{"formula": "cubic perovskite potassium niobate", "xc": "PET-MAD-S 1.6+D3(BJ) (machine-learned potential)", "remark": "without LO-TO splitting", "highest Γ-point phonon frequency [1/cm]": 454, "observed": "highest zone-centre phonon 826 cm⁻¹ (cubic, 710 K, LO3 mode, IR reflectance)"}
{"formula": "rock-salt ZrN", "sg": "Fm-3m", "xc": "PW91", "remark": "without LO-TO splitting", "highest Γ-point phonon frequency [1/cm]": 478}
{"formula": "KScNb2O6", "sg": "P4/mmm", "xc": "MACE-MPA-0 (machine-learned potential)", "remark": "without LO-TO splitting", "highest Γ-point phonon frequency [1/cm]": 707}
{"formula": "monoclinic ReMo3S5Se3", "sg": "Pm, no. 6", "xc": "GFN1-xTB (tight binding)", "remark": "doubtful: it relaxed to a cell whose proportions differ from the given one's by over 8%; without LO-TO splitting", "highest Γ-point phonon frequency [1/cm]": 389}
{"formula": "C40 chromium disilicide", "xc": "DFT (r2SCAN)", "remark": "without LO-TO splitting", "highest Γ-point phonon frequency [1/cm]": 491, "observed": "highest zone-centre phonon 456 cm⁻¹ (single crystal, 295 K, circularly polarised Raman)"}
{"formula": "tetragonal WSnO5", "sg": "I4mm, no. 107", "xc": "PET-MAD-S 1.6 (machine-learned potential)", "remark": "without LO-TO splitting", "highest Γ-point phonon frequency [1/cm]": 1033}
{"formula": "HfSSe", "sg": "P3m1", "case": "+3% biaxial strain in the (0001) plane", "xc": "rev-vdW-DF2", "remark": "without LO-TO splitting", "highest Γ-point phonon frequency [1/cm]": 276}
{"formula": "tetragonal Ni3Co3Ru2", "sg": "P-4m2, no. 115", "xc": "SevenNet-l3i5 (machine-learned potential)", "remark": "without LO-TO splitting", "highest Γ-point phonon frequency [1/cm]": 294}
{"formula": "trigonal ZnCdTe2", "sg": "P3m1, no. 156", "xc": "PBE+D3", "remark": "without LO-TO splitting", "highest Γ-point phonon frequency [1/cm]": 173}
{"formula": "BaSc2SnO6", "sg": "R32", "xc": "MACE-MPA-0 (machine-learned potential)", "remark": "without LO-TO splitting", "highest Γ-point phonon frequency [1/cm]": 703}
{"formula": "cubic Al4Sb3As", "sg": "P-43m, no. 215", "xc": "SevenNet-0 (machine-learned potential)", "remark": "without LO-TO splitting", "highest Γ-point phonon frequency [1/cm]": 315}
{"formula": "cubic perovskite SZO", "case": "at 5 GPa", "xc": "DFT-PBE", "remark": "without LO-TO splitting", "highest Γ-point phonon frequency [1/cm]": 578}
{"formula": "tetragonal strontium magnesium tungstate", "case": "+2% biaxial strain in the (001) plane, other dimensions held", "xc": "DFT (r2SCAN)", "remark": "without LO-TO splitting", "highest Γ-point phonon frequency [1/cm]": 826, "observed": "unstrained Sr2MgWO6 (I4/m): highest zone-centre phonon 857 cm⁻¹ (powder, Raman)"}
{"formula": "SnHgSe2", "sg": "P-4m2", "xc": "DFT-PBEsol", "remark": "without LO-TO splitting", "highest Γ-point phonon frequency [1/cm]": 139}
{"formula": "tetragonal Ru2PbBaO6", "sg": "I-42m, no. 121", "xc": "SevenNet-l3i5 (machine-learned potential)", "remark": "without LO-TO splitting", "highest Γ-point phonon frequency [1/cm]": 531}
{"formula": "monoclinic PbSnSi", "sg": "Pm, no. 6", "xc": "PET-MAD-S 1.6 (machine-learned potential)", "remark": "without LO-TO splitting", "highest Γ-point phonon frequency [1/cm]": 415}
{"formula": "tetragonal GaInN2", "sg": "P-4m2, no. 115", "case": "+3% uniaxial strain along [001]", "xc": "DFT-PBEsol", "remark": "without LO-TO splitting", "highest Γ-point phonon frequency [1/cm]": 613}
{"formula": "orthorhombic Cd2MgSSe2", "sg": "Imm2, no. 44", "xc": "DFT-PBE", "remark": "without LO-TO splitting", "highest Γ-point phonon frequency [1/cm]": 314}
{"formula": "monoclinic Nb5Ta2P7", "sg": "C2/m, no. 12", "xc": "MACE-MPA-0 (machine-learned potential)", "remark": "without LO-TO splitting", "highest Γ-point phonon frequency [1/cm]": 350}
{"formula": "TlNaTiF6", "sg": "F-43m", "xc": "PET-MAD-S 1.6 (machine-learned potential)", "remark": "without LO-TO splitting", "highest Γ-point phonon frequency [1/cm]": 588}
{"formula": "Cd2SSe", "sg": "R3m", "xc": "DFT-PBE", "remark": "without LO-TO splitting", "highest Γ-point phonon frequency [1/cm]": 246}
{"formula": "1T-tantalum disulfide", "case": "+1% uniaxial strain along [1-100], other dimensions held", "xc": "DFT (LDA)", "remark": "without LO-TO splitting", "highest Γ-point phonon frequency [1/cm]": 380, "observed": "unstrained TaS2 (2H, P63/mmc): highest zone-centre phonon 404 cm⁻¹ (single crystal, 300 K, Raman spectroscopy)"}
{"formula": "cubic MnTe (manganese telluride)", "sg": "Fm-3m, no. 225", "xc": "SevenNet-0 (machine-learned potential)", "remark": "without LO-TO splitting", "highest Γ-point phonon frequency [1/cm]": 102, "observed": "MnTe (F-43m): highest zone-centre phonon 190 cm⁻¹ (film, 17 K, Raman scattering)"}
{"formula": "orthorhombic SiSn", "sg": "Fmmm, no. 69", "xc": "rSCAN", "remark": "without LO-TO splitting", "highest Γ-point phonon frequency [1/cm]": 425}
{"formula": "monoclinic PaOBr3 (protactinium oxytribromide)", "sg": "C2/m, no. 12", "case": "+3.6% shear strain between [100] and [010]", "xc": "CHGNet 0.3.0+D3(BJ) (machine-learned potential)", "remark": "without LO-TO splitting", "highest Γ-point phonon frequency [1/cm]": 471}
{"formula": "titanium dioxide-II", "sg": "Pbcn, no. 60", "case": "-0.8% uniaxial strain along [001]", "xc": "DFT-PBEsol", "remark": "without LO-TO splitting", "highest Γ-point phonon frequency [1/cm]": 806, "observed": "unstrained TiO2 (P42/mnm): highest zone-centre phonon 828 cm⁻¹ (300 K, polarised Raman)"}
{"formula": "cubic cesium silver bismuth chloride", "xc": "DFT-PBE", "remark": "without LO-TO splitting", "highest Γ-point phonon frequency [1/cm]": 255, "observed": "highest zone-centre phonon 282 cm⁻¹ (powder, Raman)"}
{"formula": "monoclinic magnesium tungstate", "case": "+1.6% biaxial strain in the (100) plane", "xc": "DFT-PBEsol", "remark": "without LO-TO splitting", "highest Γ-point phonon frequency [1/cm]": 894, "observed": "unstrained MgWO4 (wolframite, P2/c): highest zone-centre phonon 916.8 cm⁻¹ (298 K, highest Raman-active mode, Ag; infrared modes not listed, Raman spectroscopy)"}
{"formula": "zinc-blende gallium phosphide", "case": "-3% biaxial strain in the (001) plane, other dimensions held", "xc": "DFT-PBE", "remark": "without LO-TO splitting", "highest Γ-point phonon frequency [1/cm]": 372, "observed": "unstrained GaP (zinc blende, F-43m): highest zone-centre phonon 367.3 cm⁻¹ (300 K, Raman scattering)"}
{"formula": "HfTi3O8", "sg": "Immm", "case": "+1.5% biaxial strain in the (001) plane", "xc": "DFT-PBEsol", "remark": "without LO-TO splitting", "highest Γ-point phonon frequency [1/cm]": 782}
{"formula": "trigonal AlSc2N3", "sg": "P-3m1, no. 164", "case": "-0.8% uniaxial strain along [0001]", "xc": "CHGNet 0.3.0+D3(BJ) (machine-learned potential)", "remark": "without LO-TO splitting", "highest Γ-point phonon frequency [1/cm]": 660}
{"formula": "trigonal SnC5Si2", "sg": "P3m1, no. 156", "xc": "PET-OMat-S (machine-learned potential)", "remark": "without LO-TO splitting", "highest Γ-point phonon frequency [1/cm]": 966}